Simulation summary

Ni4Co2FeMn in Pmm2, #25 was studied in MEAM (force field) (remark: without LO-TO splitting), where its maximum zone-center phonon frequency (no LO-TO splitting) equals 295 cm-1.

A 2D sheet of ordered PbS0.5Se0.5 (in-plane uniaxial ε = -1%, ⊥ shortest lattice translation) was studied in HSE06@PBE, where its calculated lowest direct band-gap energy E_dir equals 1.823 eV.

In experiments on unstrained Cu3Se2 (P-421m), the volume is 17.54 Å³/atom (diffraction). Cu3Se2 in P-421m (+1% biaxial strain in the (001) plane) was studied in PET-MAD-S 1.6 (machine-learned potential), where its atomic volume equals 17.5 Å3/atom.

In experiments on ThMg2 (Fd-3m), the volume is 26.23 Å³/atom (diffraction). Within PBEsol, ThMg2 in Fd-3m is found to have an atomic volume of 25.2 Å3/atom.

Experiment gives HfCo3 (C15, Fd-3m) a saturation moment per atom of 0.09 μB. Within PBEsol, HfCo3 in R-3m is found to have a net magnetization of 0.68 μ_B/atom.

Within PBEsol, Ta6Ti in R-3, #148 ((0001) in-plane biaxial strain of +1.5%) (remark: doubtful) is found to have an E_strain of 5.347 meV atom⁻¹.

V3HfO8 in Pmmm, #47 ((001)-plane biaxial strain: +4.5%, cell clamped out of plane) was studied in PBEsol, where its maximum atom-resolved spin moment equals 1.151 μ_B and its average in-plane normal stress (+ tensile, − compressive) equals 21.51 GPa.

SnMo3S4Se4 in Pmm2, #25 was studied in LDA (remark: doubtful: it includes the strain energy of another functional's geometry), where its formation enthalpy equals -0.59 eV per atom.

ordered W0.5Mo0.5O3 in P4/mmm, #123 (at p = 5 GPa) was studied in PBEsol, where its atomic volume equals 13.4 Å3/atom.

CdCa in Pm-3m, #221 (cell parameters taken from SrCd) was studied in RPBE (remark: without LO-TO splitting), where its maximum zone-center phonon frequency (no LO-TO splitting) equals 93 cm-1.

Within SevenNet-0 (machine-learned potential), B3Al5N8 in Pm is found to have an isotropic shear modulus μ (Hill approximation) of 105.6 GPa, a Hill-averaged Young's modulus of 276.1 GPa, a ν (Hill average) of 0.307, a calculated Vickers hardness (empirical relation) of 15.95 GPa, a polycrystalline longitudinal sound velocity of 10.74 km s⁻¹ and a S-wave velocity of the polycrystalline material of 5.665 km s⁻¹.

Within MS2, a sheet of Sb2Se3 (+2% biaxial strain in its plane) is found to have a calculated electronic band gap of 0.79 eV.

ordered Mg0.5Zn0.5O in P3m1, #156 ((0001) in-plane biaxial strain of +1.6%) was studied in PBEsol, where its reciprocal of the direction-averaged inverse hole effective mass equals 0.890 m_e.

Measurements on C (cubic, Fd-3m) find a bulk modulus of 442 GPa (298 K). carbon (C) in P4_32_12, #96 was studied in PBEsol, where its bulk elastic modulus equals 418 GPa.

In the lab, unstrained LiNbO3 (R3c) shows a volume of 10.62 Å³/atom (diffraction). lithium metaniobate (LiNbO3) in C2/m, #12 (uniaxial strain ε = +1.6% along [010]) was studied in LDA, where its atomic volume equals 11.5 Å3/atom.

ordered Cd0.5Zn0.5Cl2 in I-4, #82 ((100)-plane biaxial strain: -1.5%, cell clamped out of plane) was studied in PET-MAD-S 1.6 (machine-learned potential), where its E_strain equals 0.892 meV atom⁻¹ and its average in-plane normal stress (+ tensile, − compressive) equals -0.359 GPa.